Computed values

Experimentally, Cu3Ba2NaS5 (C2/m) has a volume of 21.35 Å³/atom (293 K, diffraction).
Q: What does RPBE give for Cu3Ba2NaS5 (C2/m, No. 12)?
A: The average volume per atom is 23 A^3/atom.

When Ag2PdO2 (Immm) is measured, the volume is 13.56 Å³/atom (diffraction).
Q: What does DFT-PBEsol give for Ag2PdO2 (Immm)?
A: The average volume per atom is 13 A^3/atom.

As measured, MoPbO4 (I41/a) has a volume of 14.88 Å³/atom (diffraction).
Q: What does vdW-DF3-opt2 give for wulfenite (MoPbO4)?
A: The average volume per atom is 15 A^3/atom.

In the lab, Bi4O3(BO3)2 (P21/c) shows a volume of 13.55 Å³/atom (diffraction).
Q: What does HSEsol give for Bi4O3(BO3)2 (P21/c)?
A: The average volume per atom is 13 A^3/atom.

Task: estimate the MS2 result for V2CaO6 (C2/m, No. 12).
Answer: average volume per atom 15 A^3/atom

Q: What does HSEsol give for zinc blende BeSe?
A: The average volume per atom is 17 A^3/atom.

Task: estimate the RPBE result for GaTi2N (P6_3/mmc, No. 194).
Answer: average volume per atom 13 A^3/atom

When Ga5Gd3O12 (Ia-3d) is measured, the volume is 11.87 Å³/atom (diffraction).
Task: estimate the r2SCAN0 result for Ga5Gd3O12 garnet.
Answer: average volume per atom 12 A^3/atom

In experiments on AuCs (Pm-3m), the volume is 38.60 Å³/atom (293 K, diffraction).
Q: What does vdW-DF2 give for CsCl-type AuCs (Pm-3m, No. 221)?
A: The average volume per atom is 44 A^3/atom.

When CdSb (Pbca) is measured, the volume is 28.46 Å³/atom (diffraction).
Task: estimate the HSEsol result for CdSb (Pbca).
Answer: average volume per atom 28 A^3/atom

In experiments on TiEuO3 (Pm-3m), the volume is 11.91 Å³/atom (diffraction).
Q: What does vdW-DF2 give for cubic TiEuO3?
A: The average volume per atom is 13 A^3/atom.

Experimentally, CrC6O6 (Pnma) has a volume of 14.88 Å³/atom (11 K, diffraction).
Task: estimate the BEEF-vdW result for CrC6O6 (Pnma, No. 62).
Answer: average volume per atom 16 A^3/atom

Measurements on NiCl2 (R-3m) find a volume of 20.31 Å³/atom (diffraction).
Q: What does r2SCAN+D4 give for CdCl2-type NiCl2?
A: The average volume per atom is 20 A^3/atom.

In the lab, BaBr2 (Pnma) shows a volume of 33.90 Å³/atom (diffraction).
Task: estimate the r2SCAN+rVV10 result for orthorhombic BaBr2 (Pnma, No. 62).
Answer: average volume per atom 34 A^3/atom

Experiment gives InCsTe2 (C2/c) a volume of 42.56 Å³/atom (293 K, diffraction).
Q: What does vdW-DF2 give for InCsTe2 (C2/c, No. 15)?
A: The average volume per atom is 48 A^3/atom.

When Cs2AgInCl6 (Fm-3m) is measured, the volume is 28.68 Å³/atom (213 K, diffraction).
Q: What does DFT (LDA) give for Cs2AgInCl6 double perovskite (Fm-3m)?
A: The average volume per atom is 26 A^3/atom.